First-principles data

Crystal; Space group; Functional; Average volume per atom [Å³/atom]; experimental value
PbLu2Se4; Pnma; DFT (r2SCAN); 27; -
rhombohedral perovskite praseodymium aluminate; -; DFT (r2SCAN); 11; volume 10.78 Å³/atom (diffraction)
Pt5Cu2Ge; Pbam; DFT (r2SCAN); 14; -
AgSbTe; Pnma; hybrid DFT (HSE06); 34; -